| crystal | symmetry | case | theory | remark | result | measured |
|---|---|---|---|---|---|---|
| Cu₂Se₄SiZn | #31 | - | DFT-HSE06 | - | calculated largest gap near EF 1.695 eV; calculated energy gap between occupied and unoccupied states 1.695 eV | band gap = 2.35 eV (roughly, a direct gap, at room temperature, by electrolyte electroreflectance, on a single crystal) |
| Au₂BaSn | #166 | - | DFT-r2SCAN | - | a-axis lattice constant 4.785 Å; cell length c 16.91 Å | - |
| AgCu8In3 | P3m1 | neutral Cu vacancy (site 4 of 4), 36-atom cell, from the pure elements | PET-OMAD-S (machine-learned potential) | - | energy of formation 0.74 eV | - |
| chalcopyrite P₂SiZn | #122 | Sb_Zn center, substituted fraction x = 1/10 | DFT-HSE06 | - | calculated largest gap near EF 0.927 eV; calculated energy gap between occupied and unoccupied states 0.000 eV | undoped P2SiZn (I-42d): band gap = 2.07 eV (experimental pseudodirect gap quoted from Landolt-Börnstein) |
| Ag₂BaSe₂SiTe₂ | #5 | - | HISS | - | calculated VBM–CBM gap 1.46 eV | - |
| AlAu₅Zn₄ | #123 | - | PET-MAD-S 1.6 (machine-learned potential) | doubtful: it relaxed to a cell whose proportions differ from the given one's by over 8% | G_VRH 14.50 GPa; Young's modulus E in the Hill approximation 41.66 GPa; second-order elastic constant C11 116.3 GPa; second-order elastic constant C12 112.1 GPa; second-order elastic constant C13 107.9 GPa; second-order elastic constant C33 108.0 GPa | - |
| La₆P₂Se₃Sn | #2 | S_Se center (site 1 of 2), substituted fraction x = 1/9 | DFT-PBEsol | - | ΔE_sub -0.36 eV | - |
| FeGaIr (101̄0) | #189 | 4.1 Å thick film | DFT-HSE06 | - | calculated VBM–CBM gap 0.00 eV | - |
| CoNi₃Pt₄Si₄ | #6 | neutral Hᵢ center, 24-atom host supercell | DFT-PBEsol | - | N(E) within ~0.4 eV of EF 0.262 states/eV per atom | - |
| Y2PtSi | P21/m | (001) surface, 14.6 Å film | HSEsol+SOC | - | work function Φ 2.32 eV | - |
| Ag₂ScSr | #123 | Au_Ag center, substituted fraction x = 1/16 | DFT-PBEsol | - | ΔE_sub -1.06 eV | - |
| BrF₂Rb | #194 | Te_Br center, substituted fraction x = 1/8 | DD-r2SCANH | - | calculated largest gap near EF 2.333 eV; cell spin magnetic moment 1 μB; maximum atom-resolved spin moment 0.645 μB | - |